First-principles data

Calculations on Ge(Te) (q = 0) in rhombohedral GeTe (32 atoms per supercell) with HSEsol (remark: doubtful) yield a computed max. energy gap near EF of 0.589 eV, a computed electronic gap between occupied and empty levels of 0.000 eV and a net spin magnetisation per cell of 0.000 μ_B. As measured, undoped GeTe (R3m) has an optical gap of 0.5 eV.
With DFT-PBEsol, we obtain for Ce in Fm-3m a cell volume per atom of 24 Å^3/atom. Measurements on Ce (P63/mmc) find a volume of 34.38 Å³/atom (diffraction).